Calculated properties

We ran MACE-MPA-0 (machine-learned potential) on LiH (Fm-3m) (+3% uniaxial strain along [110]) and found that its lowest optical phonon frequency at Γ (imaginary shown as negative) is 608.4 cm⁻¹.

We ran PET-OMat-S+D3(BJ) (machine-learned potential) on wurtzite InAs (P63mc) (-3% biaxial strain in the (0001) plane) and found that its lowest optical phonon frequency at Γ (imaginary shown as negative) is 33.54 cm⁻¹.

When C2NbSi (P6_3mc) is calculated with GGA-PBEsol, the lowest optical phonon frequency at Γ (imaginary shown as negative) is 69.42 cm⁻¹.

When BeSO4 (F-43m) is calculated with MACE-MPA-0 (machine-learned potential), the lowest optical phonon frequency at Γ (imaginary shown as negative) is -160.6 cm⁻¹.

We ran PET-MAD-S 1.6 (machine-learned potential) on KP3Sn3 (Pnma) and found that its lowest optical phonon frequency at Γ (imaginary shown as negative) is 16.65 cm⁻¹.

We ran EAM (force field) on ordered W0.5Mo0.5Al5 (P312) and found that its lowest optical phonon frequency at Γ (imaginary shown as negative) is 46.41 cm⁻¹.

We ran GGA-PBEsol on wurtzite ClLi and found that its lowest optical phonon frequency at Γ (imaginary shown as negative) is 71.17 cm⁻¹.

We ran GGA-PBEsol on ordered CsO3I0.5Br0.5 (Cm) (-3% equibiaxial strain in (001)) and found that its lowest optical phonon frequency at Γ (imaginary shown as negative) is 52.90 cm⁻¹, its ε_∞ (isotropic average) is 3.499 and its mean long-wavelength refractive index is 1.870.

We ran GGA-PBE on beta-N4Sn3 and found that its lowest optical phonon frequency at Γ (imaginary shown as negative) is 56.43 cm⁻¹.

We ran PET-OMat-S (machine-learned potential) on CoNiSi6Ti (P3m1) and found that its lowest optical phonon frequency at Γ (imaginary shown as negative) is 113.0 cm⁻¹.

When a sheet of CoBrCl (+0.5% biaxial strain in its plane) is calculated with MACE-MPA-0 (machine-learned potential), the lowest optical phonon frequency at Γ (imaginary shown as negative) is 69.17 cm⁻¹.

When ordered AlP0.5As0.25Sb0.25 (P-42m) (ε_[110] = -3.6%, uniaxial) is calculated with MACE-MPA-0 (machine-learned potential), the lowest optical phonon frequency at Γ (imaginary shown as negative) is 85.83 cm⁻¹.

When cubic O3SrTi (ε_[111] = +1.5%, uniaxial) is calculated with rev-vdW-DF2 (remark: doubtful), the lowest optical phonon frequency at Γ (imaginary shown as negative) is -143.9 cm⁻¹.

When K2OsF5Br (I4mm) is calculated with SevenNet-l3i5 (machine-learned potential), the lowest optical phonon frequency at Γ (imaginary shown as negative) is -42.65 cm⁻¹.

When AgZrS2 (R3m) is calculated with LDA, the lowest optical phonon frequency at Γ (imaginary shown as negative) is 69.91 cm⁻¹.

We ran r²SCAN on ordered Cd0.5Hg0.5S0.5Te0.5 (P3m1) (+0.8% equibiaxial strain in (0001)) and found that its lowest optical phonon frequency at Γ (imaginary shown as negative) is 19.85 cm⁻¹.

When calcite-type AlBO3 is calculated with GGA-PBEsol, the lowest optical phonon frequency at Γ (imaginary shown as negative) is 312.0 cm⁻¹.

When ordered Nb0.5Ta0.5N (P-6m2) is calculated with MACE-MPA-0 (machine-learned potential), the lowest optical phonon frequency at Γ (imaginary shown as negative) is 145.7 cm⁻¹.

When ZrHf3O8 (P2/m) is calculated with r²SCAN, the lowest optical phonon frequency at Γ (imaginary shown as negative) is 79.99 cm⁻¹.

When Hg6SSe5 (R3) is calculated with SevenNet-l3i5 (machine-learned potential), the lowest optical phonon frequency at Γ (imaginary shown as negative) is 21.34 cm⁻¹.

When O3ZnZr (R3c) is calculated with rigid-ion Morse (force field), the lowest optical phonon frequency at Γ (imaginary shown as negative) is 120.6 cm⁻¹.

Experiment gives unstrained MgO (Fm-3m) a refractive index of 1.71 (at 2000 nm). Experiment gives unstrained MgO (rocksalt, Fm-3m) an electronic permittivity of 2.95 (single crystal, 295 K, infrared reflectance). We ran GGA-PBE on MgO (Fm-3m) (+1.2% biaxial strain in the (001) plane) and found that its lowest optical phonon frequency at Γ (imaginary shown as negative) is 335.2 cm⁻¹, its ε_∞ (isotropic average) is 3.186, its mean long-wavelength refractive index is 1.785 and its double refraction (n_e − n_o) is -0.014.

When Ga4N5Y (Immm) is calculated with MACE-MPA-0+D3(BJ) (machine-learned potential), the lowest optical phonon frequency at Γ (imaginary shown as negative) is -257.7 cm⁻¹.

When epsilon-CoSi (+0.5% equibiaxial strain in (111)) is calculated with GGA-PBE, the lowest optical phonon frequency at Γ (imaginary shown as negative) is 183.8 cm⁻¹.